Task: estimate the LDA result for B1-phase GaN with Mg occupying 4.17% and Ti occupying 4.17% of cation sites (unstressed, disorder represented by a single Ga44Mg2Ti2N48 quasirandom cell) (remark: not checked against measurements).
Answer: lattice constant a 4.189 Å

Q: What does r²SCAN give for Pca2₁ Hf0.75Zr0.25O2 with 3.12% Ba on cation sites, compensated by vacancies on 1.56% of O sites (unstressed, disorder represented by a single Hf23Zr8BaO63 quasirandom cell) (remark: not checked against measurements)?
A: The lattice constant a is 5.279 Å, the b-axis lattice parameter is 5.043 Å and the c-axis lattice parameter is 5.097 Å.

Task: estimate the r2SCAN+rVV10 result for rs-GaN doped with 2.08 cation% Zn and 2.08 anion% O (unstressed, disorder represented by a single Ga47ZnN47O quasirandom cell) (remark: not checked against measurements).
Answer: lattice constant a 4.212 Å

Q: What does PBEsol give for zinc blende GaN with Zn on 4.17% of the cation sites and Si on 4.17% of the cation sites (stress-free, one quasi-random Ga44Zn2Si2N48 cell) (remark: not checked against measurements)?
A: The lattice constant a is 4.487 Å.

In the lab, ScAuSi (P-6m2) shows a = 4.212, c = 6.803 Å (diffraction).
Task: estimate the r²SCAN result for ScAuSi (P-6m2).
Answer: a 4.222 Å and c-axis lattice parameter 6.870 Å

Q: What does PBEsol give for a rocksalt MgO/CaO (001) superlattice (repeat unit of 2 then 2 cation planes, zero applied stress, space group P4/nmm, axes a ≤ b of the pseudocubic cell) (remark: not checked against measurements)?
A: The a is 4.570 Å, the unit cell parameter b is 4.570 Å, the c-axis lattice constant is 4.458 Å and the volume per f.u. is 23.28 Å^3.

Task: estimate the PBEsol result for zincblende Al0.83Sc0.17N with 8.33% Ga cation substitution (unstressed, disorder represented by a single Al36Sc8Ga4N48 quasirandom cell).
Answer: lattice constant a 4.465 Å

Task: estimate the PBEsol result for layered hexagonal phase of AlN with a gallium cation fraction of 16.7%, constrained to stay flat (unstressed, disorder represented by a single Al40Ga8N48 quasirandom cell).
Answer: lattice constant a 3.304 Å and c-axis lattice parameter 4.231 Å

Q: What does LDA give for zinc blende GaN with Sb on 8.33% of the cation sites (stress-free, one quasi-random Ga44Sb4N48 cell) (remark: not checked against measurements)?
A: The lattice constant a is 4.512 Å.

Q: What does PBEsol give for AlN with dual cation substitution by Ca (8.33%) and Si (8.33%) in the layered-hexagonal (h-BN-type) phase, layers held planar (on a wurtzite-phase (0001) template at +1% epitaxial strain, single quasirandom Al40Ca4Si4N48 supercell) (remark: not checked against measurements)?
A: The lattice constant a is 3.180 Å and the c-axis lattice parameter is 4.405 Å.

Task: estimate the LDA result for Hf0.5Zr0.5O2 in the polar orthorhombic Pca2_1 structure with La replacing 6.25% and Ti replacing 3.12% of the cations, charge-balanced by vacancies on 1.56% of the O sites (unstressed, disorder represented by a single Zr15Hf14La2TiO63 quasirandom cell) (remark: not checked against measurements).
Answer: lattice constant a 5.212 Å, b-axis lattice parameter 5.019 Å and c-axis lattice parameter 5.053 Å

Task: estimate the r2SCAN+rVV10 result for Ruddlesden-Popper-type Sr4Ti3O10 ((001) film at 0% biaxial strain, space group Cmce, the ideal Ruddlesden-Popper cell's axes a ≤ b) (remark: not checked against measurements; its symmetry isn't settled).
Answer: a 3.893 Å, unit cell parameter b 3.893 Å, c-axis lattice constant 28.077 Å, volume per f.u. 212.79 Å^3 and mean octahedron–anion–octahedron bond angle 178.3 degrees